Calculated properties

[DFT (r2SCAN)] Au1 Ba2 Co1 in R3m (remark: doubtful): average electron speed at the Fermi level = 1.802 10⁵ m/s
[r2SCAN+rVV10] Mo1 Nb2 Se4 Te2 in P3m1: atomic volume = 24 Å3/atom
[HSE06+D3] ordered Al0.5Ga0.5Te in Cm, -3% (001) biaxial strain: a-axis lattice constant = 6.872 Å, unit-cell parameter b = 11.90 Å, cell parameter along the c axis = 9.078 Å, volumetric mass density = 4.880 g/cm³, avg. NN distance rNN = 2.549 Å, minimum first-shell distance around Ga = 2.479 Å
[DFT (PBEsol)] Pb2Hg2ZnSe5 in I-4m2: heat of formation = -0.3 eV atom⁻¹
[hybrid DFT (HSE06)] CoSi2 in C2/m: atomic volume = 12 Å3/atom [measured: CoSi2 (Fm-3m): volume = 12.87 Å³/atom (diffraction)]
[optB86b-vdW] C18H4Cl4N4S4 in P-1, pressurized to 0.5 GPa: theoretical lowest direct band-gap energy E_dir = 1.323 eV
[WC] As2 Ga3 P1 in P-3m1: electronic DOS in a window of about ±0.2 eV centered on the Fermi energy = 0.480 states/eV per atom
[PBEsol+D3] Ag2ZnSiS4 in Pc: hole eff. mass (directional harmonic avg.) = 0.899 mₑ
[mBEEF] Al1 S1 Sb1 Si1 in P3m1 (remark: doubtful: it includes the strain energy of another functional's geometry): heat of formation = -0.4 eV atom⁻¹
[mBJ] F4 Sn1 in C2/c, pressurized to 4 GPa (remark: doubtful): hole eff. mass (directional harmonic avg.) = 4.427 mₑ
[PET-OMAD-S (machine-learned potential)] B1 Cu1 S2 in I-42d: atomic volume = 14 Å3/atom
[rSCAN] La2NiCdO6 in R-3: me* = 2.25 mₑ
[HISS+SOC] As1 Te1 in Fm-3m, +1% strain along [001], no Poisson relaxation: electronic DOS in a window of about ±0.2 eV centered on the Fermi energy = 0.451 states/eV per atom, average electron speed at the Fermi level = 16.29 10⁵ m/s, total energy per atom referenced to zero strain = 1.140 meV atom⁻¹, uniaxial stress σ (positive in tension) = 1.572 GPa
[DFT (r2SCAN)] hexagonal WC in P-6m2, +1.5% uniaxial strain along [11-20]: atomic volume = 11 Å3/atom [measured: unstrained WC (P-6m2): volume = 10.32 Å³/atom (diffraction)]
[hybrid DFT (HSE06)] K3 Nb1 O2 S1 Se1 in Cmm2: theoretical electronic band gap = 3.9 eV
[DFT (r2SCAN)] As1 In4 N1 P2 in Pm: θD from the mean sound velocity = 292.2 K
[TM] SbAs3Te6 in P21/m, +1.2% biaxial strain in the (001) plane: hole eff. mass (directional harmonic avg.) = 0.396 mₑ
[PET-OMat-S (machine-learned potential)] V5Cr3 in P4/mmm: K0 = 197 GPa
[PET-OMat-S (machine-learned potential)] Cr1 Ir4 Mn8 V3 in Pm-3m: speed of sound (longitudinal, polycrystalline) = 4.776 km s⁻¹, polycrystalline shear wave velocity = 2.378 km s⁻¹, θD from the mean sound velocity = 334.4 K
[PET-MAD-S 1.6+D3(BJ) (machine-learned potential)] As2 B3 Ga1 N2 in Pmm2: heat of formation = 0.2 eV atom⁻¹
[WC] Al5 Rh1 Zr1 in P4/mmm: electronic DOS in a window of about ±0.2 eV centered on the Fermi energy = 0.328 states/eV per atom
[optB88-vdW] F1 Mg6 N1 Si1 Sn1 in F-43m: heat of formation = -0.8 eV atom⁻¹
[DFT (PBEsol)] Co1 Fe1 O4 in Imm2, at the lattice parameters of FeIrO4: avg. NN distance rNN = 1.898 Å, mean distance between the cobalt site and the 6 closest atoms = 1.919 Å
[vdW-DF] Cu1 Mn1 Sb2 Y1 in I-4m2 (remark: not the ground state): magnetic moment = 0.7 μB per atom